GeSi<sub>11</sub> (space group P1), substitutional boron impurity at the silicon site (B<sub>Si</sub>) (site 4 of 6), 1/33 substitution
functional: PBE
energy of substitution: 0.75 eV

GeO<sub>4</sub>Si (space group P2<sub>1</sub>), neutral silicon-on-germanium antisite (Si<sub>Ge</sub>), 24-atom simulation cell
functional: PBEsol
average outward movement of the atoms coordinating the defect site: -0.121 Å
largest displacement magnitude among host-lattice atoms: 0.142 Å

B1 indium monoselenide, (110) surface plane, 10.5 Å thick film
functional: r2SCAN
calculated electronic band gap: 0.00 eV
expt.: bulk InSe (R3m): band gap = 1.22 eV (modulated reflectance at room temperature)

HfN<sub>2</sub>Zr (space group P-6m2)
functional: optB88-vdW
remark: doubtful
average electron speed at the Fermi level: 4.717 10⁵ m/s

α-copper indium diselenide
functional: MACE-MPA-0 (machine-learned potential)
volume: 25.4 A^3/atom
expt.: volume = 24.24 Å³/atom (diffraction)

Ge<sub>2</sub>N<sub>8</sub>Si<sub>3</sub>Sn (space group C2)
functional: r2SCAN
calculated largest energy gap near the Fermi level: 2.830 eV
calculated electronic gap between occupied and empty levels: 2.830 eV

Al<sub>4</sub>Ni<sub>3</sub>Pt (space group Cmmm), (100) surface plane, 14.6 Å thick film
functional: PBEsol
density of states within about 0.2 eV of the Fermi energy: 0.439 states/eV per atom

BiSb<sub>3</sub>Sn<sub>2</sub>Te<sub>8</sub> (space group Pm)
functional: r2SCAN
volumetric mass density: 6.594 g/cc
average distance from each atom to its closest neighbor: 2.977 Å
lattice parameter a: 7.712 Å
b-axis length: 4.329 Å
lattice parameter c: 14.06 Å
conventional unit-cell parameter β: 100.5 degrees

N<sub>2</sub>ScY (space group P4/mmm), (110) surface plane, 11.7 Å thick film
functional: PBEsol
work function φ: 3.26 eV

InTe (indium monotelluride) (space group P6<sub>3</sub>/mmc), freestanding sheet, 2-layer stack
functional: PBE+D3(BJ)
energy of cleavage: 0.30 J/m^2

Mo<sub>3</sub>Ta<sub>2</sub> (space group Fmmm), (010) surface plane, 9.2 Å thick film
functional: PBE
average distance from each atom to its closest neighbor: 2.718 Å
separation of the film's two opposite outermost atomic planes: 6.992 Å
shortest nearest-neighbor distance: 2.671 Å

PbZnS2 (space group R3m), As substituting for S (3-fold site), 1 in 14
functional: SevenNet-l3i5 (machine-learned potential)
remark: doubtful: it includes the strain energy of another functional's geometry
energy of substitution: 1.52 eV